DFT results

C18H8N4O2 (C2/m) by r2SCAN+D4 (remark: doubtful) => electron effective mass 1.48 m0
Mo2Mn (I4/mmm) by GGA-PBEsol (remark: not the ground state) => net magnetization 0.3 μB per atom
Zr2CoPtCu2Sn2 (P-4m2) by HSE06 hybrid DFT => elastic stiffness c33 189.2 GPa, elastic stiffness c44 71.00 GPa, ν_VRH 0.366, longitudinal sound speed in the polycrystalline material 4.630 km s⁻¹, S-wave velocity of the polycrystalline material 2.129 km s⁻¹, Debye temperature (elastic) 280.9 K
Hf2TiSe6 (C2/m) by HSE06 hybrid DFT (remark: doubtful: it includes the strain energy of another functional's geometry) => formation energy per atom -1.4 eV per atom
MgHg2ZnTe4 (P-4m2) by HSE06 hybrid DFT => formation energy per atom -0.5 eV per atom
Cs2LiYI6 (Fm-3m), +1% [110] uniaxial strain by HSE06 hybrid DFT => electron effective mass 0.93 m0
Mg2Ti2Ir2InAl (P-4m2), +0.5% biaxial strain in the (001) plane by HSE06 hybrid DFT => strain component in the direction normal to (001) -0.678 %
CaAgAs (P63mc) by r2SCAN meta-GGA => elastic stiffness c33 54.08 GPa, elastic stiffness c44 30.41 GPa, ν_VRH 0.262, longitudinal sound speed in the polycrystalline material 4.201 km s⁻¹, S-wave velocity of the polycrystalline material 2.386 km s⁻¹, Debye temperature (elastic) 280.8 K [measured: CaAgAs (P-62m): Debye temperature 278 K (single crystal, calorimetric, low-temperature Cp/T fit with T^3 and T^5 terms)]
Ga4Al2N3AsP2 (R3), (0001) biaxial strain, ε = +1.6% by HSE06 hybrid DFT => DOS within ~0.4 eV of E_F 0.044 states/eV per atom
PbHfSiO5 (C2/c) by MS2 (remark: doubtful) => electron effective mass 1.37 m0
Ca3Al2In4 (C2/m) by PET-OMAD-S (machine-learned potential) => formation energy per atom -0.4 eV per atom
Sc3CoRh2Pt6 (C2/m), (001) biaxial strain, ε = -3.6% by PET-OMat-S (machine-learned potential) => atomic volume 15 Å³/atom
Sr2Au3AlGe4 (P-4m2) by SevenNet-0 (machine-learned potential) => formation energy per atom -0.5 eV per atom
V5WRu4 (P4/mmm) by PET-OMat-S (machine-learned potential) => Hill shear modulus 89.63 GPa, aggregate Young's modulus Y (VRH) 238.1 GPa, elastic stiffness c11 341.1 GPa, elastic stiffness c12 180.2 GPa, elastic stiffness c13 173.3 GPa, elastic stiffness c33 346.6 GPa
delta-Gd6UO12 by GGA-PBEsol => maximum atom-resolved spin moment 6.764 μB
Cu2ZnSiS4 (Pc), -1% [100] uniaxial strain by r2SCAN meta-GGA => reciprocal of the direction-averaged inverse hole effective mass 0.858 m0, energy difference ΔE with respect to the unstrained lattice 0.891 meV per atom, axial stress under uniaxial loading (tensile positive) -1.582 GPa
Sc8ZrN6 (R-3), at 1.5 GPa by DFT-LDA => DOS within ~0.4 eV of E_F 0.379 states/eV per atom
Ti3Co5Al4 (Pmm2), +4.5% biaxial strain in the (010) plane by GGA-PBEsol => largest Al–ligand distance in the first coordination shell 3.607 Å, strain component in the direction normal to (010) -3.653 %
NbSn3Se8 (P3m1) by HSE06 hybrid DFT => calculated VBM–CBM gap 0.0 eV
La5ZnPb3 (P63/mcm), +0.8% biaxial strain in the (0001) plane by PET-OMAD-S (machine-learned potential) => atomic volume 31 Å³/atom
CuCd2ScTe4 (Fmm2) by GGA-PBEsol => calculated VBM–CBM gap 1.1 eV
monoclinic ZnWO4, at 20 GPa by MACE-MPA-0+D3(BJ) (machine-learned potential) => atomic volume 10 Å³/atom [measured: ZnWO4 (P2/c) at ambient pressure: volume 11.03 Å³/atom (diffraction)]
MgIn2Se2Te2 (C2) by rSCAN (remark: doubtful: it includes the strain energy of another functional's geometry) => formation energy per atom -0.8 eV per atom
CrPt4 (I4/m), in the unit cell of CrRh4 by EV93 => DOS within ~0.2 eV of E_F 1.113 states/eV per atom